Calculated properties

Crystal & Symmetry & System & Functional & Remark & Result & experiment \\
\hline
Cu4InLi & F-43m, no. 216 & - & r²SCAN & - & density of states N(E) averaged over approximately E_F ± 0.2 eV 0.415 states/eV per atom & - \\
Ba2Y2O5 & C2/m & - & r²SCAN & - & mean atomic volume 17.4 Å³ per atom & - \\
HgPbZn3S3Te2 & Cm & on the lattice of CdHgZn3S3Te2 & HSE & - & mean nearest-neighbor separation 2.445 Å; average distance from the Pb site to its 4 nearest neighbors 2.913 Å & - \\
Sr2CuN2 & I4/mmm & - & GGA-PBEsol & - & C33 181.7 GPa; C44 26.89 GPa; polarization-averaged intraband plasma energy 2.622 eV; ħω_p,ab 2.888 eV; c-axis unscreened plasma energy 1.988 eV; ρ × λ (directional average) 18.91 10⁻¹⁶ Ω m² & - \\
LaSiZn & P-6m2, no. 187 & +3% (0001) biaxial strain & HSE & - & mean atomic volume 23.7 Å³ per atom & - \\
InN2ZnZr4 & P-6m2, no. 187 & - & r²SCAN & - & mean atomic volume 16.9 Å³ per atom & - \\
O6Sc2SrTi & P-3m1, no. 164 & in the SrSc2HfO6 lattice & HSE & - & computed smallest direct gap 3.433 eV & - \\
AsMgPSn & Cc, no. 9 & - & LAK & - & E_form -0.41 eV atom⁻¹ & - \\
Te & R-3, no. 148 & - & DFT-LDA & doubtful: it relaxed to a cell whose proportions differ from the given one's by over 8% & mean atomic volume 32.1 Å³ per atom & Te (P3121): volume = 34.00 Å³/atom (diffraction) \\
NbCuNi6 & Cmmm & -2% biaxial strain in the (001) plane & vdW-DF2 & - & computed energy gap 0.00 eV & - \\
GeNi & P4/nmm, no. 129 & - & HSE & - & computed energy gap 0.00 eV & - \\
AgGeNS & C2/c & - & GGA-PBEsol & - & E_form 0.17 eV atom⁻¹ & - \\
Ga6InSb7 & R3m, no. 160 & - & PET-OMAD-S (machine-learned potential) & - & C44 21.31 GPa; Poisson's ratio ν_H in the Hill approximation 0.277; empirical-model Hv 3.659 GPa; polycrystalline longitudinal elastic wave velocity v_l 3.747 km s⁻¹; speed of sound (shear waves, polycrystal) 2.081 km s⁻¹; Debye temperature (elastic) 223.6 K & - \\
Sr2Pd2Mn2Si3Ge & C2 & - & HSE & - & net magnetic moment μ 0.80 Bohr magnetons per atom & - \\
Hf2In2N & R-3m, no. 166 & - & MACE-MPA-0 (machine-learned potential) & - & mean atomic volume 18.5 Å³ per atom & - \\
AgAs3Ti2 & P-4m2, no. 115 & - & r²SCAN & - & lowest zone-center optical phonon frequency (negative if imaginary) 59.67 cm-1 & - \\
Ru5TiSi4 & P4/mmm & - & SevenNet-l3i5 (machine-learned potential) & - & C44 64.68 GPa; Poisson's ratio ν_H in the Hill approximation 0.388; polycrystalline longitudinal elastic wave velocity v_l 6.302 km s⁻¹; speed of sound (shear waves, polycrystal) 2.698 km s⁻¹; Debye temperature (elastic) 383.9 K & - \\
V5Ir & Cmmm & - & GGA-PBEsol & - & density of states N(E) averaged over approximately E_F ± 0.2 eV 0.772 states/eV per atom; Voigt–Reuss–Hill shear modulus 90.88 GPa; Hill-averaged Young's modulus 241.9 GPa; polarization-averaged intraband plasma energy 5.322 eV; ρ × λ (directional average) 8.517 10⁻¹⁶ Ω m²; Poisson's ratio ν_H in the Hill approximation 0.331 & - \\
Ba3Ca2S6Sr & Cm, no. 8 & - & HSE & - & E_form -2.28 eV atom⁻¹ & - \\
ZnGaAlS2O2 & C2 & -2% biaxial strain in the (001) plane & r²SCAN & - & lowest zone-center optical phonon frequency (negative if imaginary) 106.1 cm-1 & - \\
YMn2In & R3m & - & MACE-MPA-0 (machine-learned potential) & - & C44 48.53 GPa; Poisson's ratio ν_H in the Hill approximation 0.280; polycrystalline longitudinal elastic wave velocity v_l 4.532 km s⁻¹; speed of sound (shear waves, polycrystal) 2.505 km s⁻¹; Debye temperature (elastic) 305.6 K & - \\
ZnMoO4 & P2/c & -1.5% uniaxial strain along [001] & HSE & - & computed energy gap 3.76 eV & unstrained ZnMoO4 (P2/c): band gap = 3.17 eV (powder, diffuse reflectance) \\
CaSb2HfO6 & R3 & on the lattice of CaSb2TiO6 & r²SCAN & - & lowest zone-center optical phonon frequency (negative if imaginary) 76.63 cm-1; direction-averaged optical dielectric constant 4.179; directionally averaged long-wavelength refractive index 2.044; birefringence (n_e − n_o) -0.073 & - \\
Pt3Si3Ti2Zr & P3m1, no. 156 & - & GGA-PBEsol & - & effective mass of electrons 0.47 m0 & - \\